As measured, NbC (Fm-3m) has a bulk modulus of 320 GPa (298 K, isothermal). Within WC, rock-salt niobium carbide (Fm3̄m) is found to have a bulk modulus B0 of 321 GPa.
Cd1 S1 Se4 (Pmn2₁) (ε_[100] = -0.8%, uniaxial) was studied in r2SCAN+D3(BJ), where its largest Se–ligand distance in the first coordination shell equals 2.914 Å and its average lateral strain equals 0.234 %.
yttrium gallium aluminum nitride (YGa₂Al₂N₅) (Cm) was studied in PET-OMAD-S+D3(BJ) (machine-learned potential), where its volume equals 9.8 Å³/atom.
potassium magnesium arsenide (KMgAs) (P4/nmm) (fixed KMgSb cell) was studied in PBEsol (remark: without LO-TO splitting), where its highest phonon wavenumber at q = 0 (without LO–TO splitting) equals 264 cm^-1.
Within rev-vdW-DF2, B3 In1 N4 (C2/m) is found to have an average nearest-neighbor distance at the 3-coordinate In site of 2.116 Å.
Within HSE06@PBE, indium aluminum arsenide (In₂AlAs₃) (I4̄m2) is found to have a theoretical Eg (direct) of 0.976 eV.
Within LAK, lithium iron phosphate (LiFePO₄) (Fdd2) (FM) is found to have a theoretical band gap of 1.03 eV.
Measurements on MoIr (Pmma) find a = 4.429, b = 2.752, c = 4.804 Å (polycrystal, X-ray powder diffraction, on the paper's own axes). B19 MoIr (ε_[010] = -1%, uniaxial) was studied in r2SCAN, where its a equals 4.447 Å, its b-axis lattice constant equals 2.734 Å, its unit-cell edge length c equals 4.838 Å, its crystal density equals 16.27 g/cm3, its average nearest-neighbor distance equals 2.715 Å and its distance from molybdenum to the closest atom in its first coordination shell equals 2.715 Å.